Simulation summary

hexagonal CuSe, input structure in space group P63/mmc
functional: MACE-MPA-0 (machine-learned potential)
volume: 20.6 Å³/atom
lab value: volume = 19.31 Å³/atom (diffraction)

LiPbAlAs2 (Pmmm, no. 47)
functional: PBE+D3(BJ)
volume: 25.2 Å³/atom

Sr2TiTaO6 (P4/mmm, no. 123), -3% strain applied along the [100] axis
functional: MACE-MPA-0 (machine-learned potential)
volume: 12.7 Å³/atom

HgIn2Te4 (Ama2, no. 40)
functional: DFT (PBEsol)
volume: 34.5 Å³/atom
lab value: HgIn2Te4 (I-4): volume = 33.81 Å³/atom (diffraction)

CuAgCl2 (P-4m2, no. 115)
functional: MACE-MPA-0 (machine-learned potential)
volume: 23.8 Å³/atom

Cd2Bi (P6/mmm)
functional: DFT (PBE)
volume: 26.9 Å³/atom

ordered Si0.25Sn0.5Ge0.25O2 (Cmm2, no. 35)
functional: DFT (LDA)
volume: 10.0 Å³/atom

orthorhombic MgSiN2 (Pna21, no. 33)
functional: vdW-DF-cx
volume: 10.9 Å³/atom

SrCaTi2O6 (P4/mmm)
functional: DFT (LDA)
volume: 11.3 Å³/atom

TiVO4 (I-4m2), started as F222
functional: CHGNet 0.3.0 (machine-learned potential)
volume: 11.6 Å³/atom

MgAl2Ge2 (P-3m1, no. 164)
functional: PET-OMat-S (machine-learned potential)
volume: 20.2 Å³/atom

Ag3Cu3Al2 (Pmm2, no. 25)
functional: DFT (LDA)
volume: 13.8 Å³/atom

ordered GeS0.25Se0.75 (Pm, no. 6)
functional: rev-vdW-DF2
volume: 22.9 Å³/atom

Ti2PdZn (P4/mmm, no. 123)
functional: PET-OMAD-S (machine-learned potential)
remark: doubtful: it relaxed to a cell whose proportions differ from the given one's by over 8%
volume: 15.1 Å³/atom

TiSnS4 (Pc)
functional: PET-OMat-S (machine-learned potential)
remark: doubtful: it relaxed to a cell whose proportions differ from the given one's by over 8%
volume: 21.4 Å³/atom

InTe (R3m, no. 160)
functional: CHGNet 0.3.0+D3(BJ) (machine-learned potential)
remark: doubtful: it relaxed to a cell whose proportions differ from the given one's by over 8%
volume: 35.0 Å³/atom
lab value: InTe (Fm-3m): volume = 29.22 Å³/atom (diffraction)

ordered ZnS0.5Se0.5 (P3m1, no. 156)
functional: PBE+D3
volume: 21.1 Å³/atom

MgZn2O3 (P3m1, no. 156), (0001) biaxial strain, ε = -2.4%
functional: rigid-ion Morse (force field)
volume: 11.6 Å³/atom

HoCoCd2Ga3 (P-4m2, no. 115), (001) biaxial strain, ε = -1.5%
functional: MACE-MPA-0 (machine-learned potential)
volume: 19.2 Å³/atom

C54 TiSi2, (001) biaxial strain, ε = +2.4%
functional: DFT (PBE)
volume: 14.8 Å³/atom
lab value: unstrained TiSi2 (Fddd): volume = 14.14 Å³/atom (diffraction)

MgMnS2 (R3m, no. 160)
functional: DFT (LDA)
remark: not the ground state
volume: 21.4 Å³/atom

ordered WS1.5Se0.5 (Cm, no. 8), -1% strain applied along the [010] axis
functional: PBE+D3(BJ)
volume: 17.9 Å³/atom

Cd2Si2P3I3 (Cm, no. 8), at 2 GPa
functional: rev-vdW-DF2
volume: 23.5 Å³/atom

Mn2FePtNi12 (Pmmm, no. 47), (010) biaxial strain, ε = +2%
functional: MACE-MPA-0 (machine-learned potential)
volume: 11.8 Å³/atom